## Pb7S3Se4 [C2/m], (110)-oriented surface, slab thickness = 8.3 Å
TM results
electron affinity χ: 3.65 eV

## B2 MnPd, Sn replacing Pd (Sn_Pd), 1 out of 16
PBEsol+DMFT results
remark: not the ground state
largest lasting magnetic moment of any d shell in the paramagnetic regime: 3.988 μB
maximum instantaneous local moment of a d shell: 4.063 μB

## chalcopyrite-type zinc silicon phosphide
PBE0 results
calculated largest eigenvalue gap in the neighborhood of the Fermi level: 2.664 eV
calculated energy separation between the highest filled and lowest empty states: 2.664 eV
experiment: band gap 2.14 eV (124 K, pseudodirect or indirect, weak, E perpendicular to c, possibly defect-related, absorption)

## TaW7 [P4/mmm], Nb substituting for Ta, 1 in 4
SOGGA results
remark: doubtful: it includes the strain energy of another functional's geometry
substitutional energy: 0.11 eV

## Sc8As4S3 [C2/m], In replacing Sc (In_Sc) (next to 3 As and 2 S), with 12.5% indium
r2SCAN-L results
near-Fermi-level density of states (DOS, window half-width ≈ 0.4 eV): 0.378 states/eV per atom

## Pd4Ag5 [C2/m], Pt substituting for Pd (next to 8 Ag and 4 Pd), 1 in 16
PBEsol results
near-Fermi-level density of states (DOS, window half-width ≈ 0.4 eV): 0.522 states/eV per atom

## Zr6CoSi2 [P31m]
r2SCAN+rVV10 results
near-Fermi-level density of states (DOS, window half-width ≈ 0.4 eV): 0.987 states/eV per atom

## CaRuCuSi2 [I-4m2], (100)-oriented surface, slab thickness = 6.0 Å
r2SCAN results
work function Φ: 3.99 eV

## 1T-TiTe2 [P-3m1], Cl substituting for Te, 1 in 18
r2SCAN+D3(BJ) results
near-Fermi-level density of states (DOS, window half-width ≈ 0.4 eV): 0.495 states/eV per atom

## La2Rh3Co2B4 [Fmmm], neutral vacancy on the La sublattice (V_La), calculated in a cell of 33 atoms
vdW-DF-cx results
near-Fermi-level density of states (DOS, window half-width ≈ 0.4 eV): 0.329 states/eV per atom

## SrMgPt2Zn [I-4m2]
PBEsol results
near-Fermi-level density of states (DOS, window half-width ≈ 0.4 eV): 0.352 states/eV per atom

## Na2ZnSnTe4 [I-4], Cd substituting for Zn, 1 in 4
DSH results
calculated largest eigenvalue gap in the neighborhood of the Fermi level: 2.418 eV
calculated energy separation between the highest filled and lowest empty states: 2.418 eV

## Ta3Ni4 [I4/mmm], (100)-oriented surface, slab thickness = 4.7 Å
SOGGA results
work function Φ: 4.17 eV

## Ag3SiF7 [Cm], Au substituting for Ag (3-fold site), 1 in 9
PBEsol results
lattice parameter along the a axis: 8.806 angstrom
length of lattice vector b: 7.038 angstrom
lattice constant c: 5.810 angstrom
average distance from the dopant site to its nearest neighbor: 1.988 angstrom
volume change per atom: 2.492 %

## black zinc diphosphide, Hg replacing Zn (Hg_Zn) (site 2 of 2), 1 out of 16
revPBE0 results
remark: doubtful: the cell isn't fully relaxed
calculated largest eigenvalue gap in the neighborhood of the Fermi level: 2.136 eV
calculated energy separation between the highest filled and lowest empty states: 2.136 eV
experiment: undoped ZnP2 (beta, monoclinic, P21/c): band gap 1.6 eV (exciton optical spectroscopy)

## Zr4TaC4 [I4/m]
r2SCAN+SOC results
remark: doubtful: it includes the strain energy of another functional's geometry
formation energy per atom: -0.92 eV atom⁻¹

## YPdAu4 [R3m], In replacing Au (In_Au) (6-fold site), 1 out of 16
v2-sregTM results
near-Fermi-level density of states (DOS, window half-width ≈ 0.4 eV): 0.433 states/eV per atom

## Sr2ZnTeO6 [C2/m], Ag substituting for Zn, 1 in 4
r2SCAN results
lattice parameter along the a axis: 9.884 angstrom
length of lattice vector b: 5.600 angstrom
lattice constant c: 5.665 angstrom
⟨dNN⟩ (dopant site, 6-fold coordination): 2.207 angstrom
volume change per atom: 2.581 %

## Fe2Al3Si [Fd-3m], Ge replacing Si (Ge_Si), 1 out of 4
HSE06 results
near-Fermi-level density of states (DOS, window half-width ≈ 0.4 eV): 0.307 states/eV per atom

## Pb2AsI [R3m], Sn replacing As (Sn_As), 1 out of 7
r2SCAN+SOC results
near-Fermi-level density of states (DOS, window half-width ≈ 0.4 eV): 0.163 states/eV per atom

## Ag2Zn8Ga [C2/m]
r2SCAN+rVV10 results
near-Fermi-level density of states (DOS, window half-width ≈ 0.4 eV): 0.265 states/eV per atom

## NaICl2 [P63/mmc], (10-10)-oriented surface, slab thickness = 7.6 Å
HSE06 results
calculated VBM–CBM gap: 2.73 eV

## HfPd2In [P4/mmm]
r2SCAN results
near-Fermi-level density of states (DOS, window half-width ≈ 0.2 eV): 0.458 states/eV per atom
mean Fermi speed: 4.601 10⁵ m/s

## CsRbNaYCl6 [F-43m]
PBEsol results
mass per unit volume: 3.022 g/cm3
avg. NN distance rNN: 2.840 angstrom
lattice parameter along the a axis: 10.61 angstrom
avg. distance from Cs to its 12 NNs: 3.751 angstrom
avg. distance from Rb to its 12 NNs: 3.751 angstrom

## Mg3Pd4In2 [P-3m1]
rMS-RPBEl results
near-Fermi-level density of states (DOS, window half-width ≈ 0.4 eV): 0.371 states/eV per atom

## MnCo4Ni2 [Cm]
PBEsol results
near-Fermi-level density of states (DOS, window half-width ≈ 0.4 eV): 1.371 states/eV per atom
degree of spin polarisation around EF: -35.03 %
largest on-site spin moment: 1.641 μB

## Cd8S2O3SeTe2 [Pmm2]
r2SCAN results
volume per atom: 23.8 Å³/atom

## LiBa2AlS4 [P21/m], (100) surface, 13.7 Å film
PBEsol results
valence band maximum below the vacuum level: 5.29 eV

## Mg3ZnCd2S4Se2 [P1]
LDA results
remark: doubtful: it includes the strain energy of another functional's geometry
energy of mixing ΔE_mix (reference states: Mg2CdS2Se and Zn2CdS2Se, both in space group Cmc21): 4.032 meV atom⁻¹

## Zr3InN2 [P63/mmc], C substituting for N, 1 in 12
LDA results
remark: doubtful: it includes the strain energy of another functional's geometry
substitutional energy: 2.28 eV

## antimony telluroiodide [C2/m]
MS2 results
calculated largest eigenvalue gap in the neighborhood of the Fermi level: 0.799 eV
calculated energy separation between the highest filled and lowest empty states: 0.799 eV
experiment: SbTeI (phase not stated): optical gap 1.25 eV (along c, light polarised E parallel to c)

## Hf3Ta2S3Se7 [P3m1], I replacing Se (I_Se) (site 4 of 7), 1 out of 21
LDA results
near-Fermi-level density of states (DOS, window half-width ≈ 0.4 eV): 0.375 states/eV per atom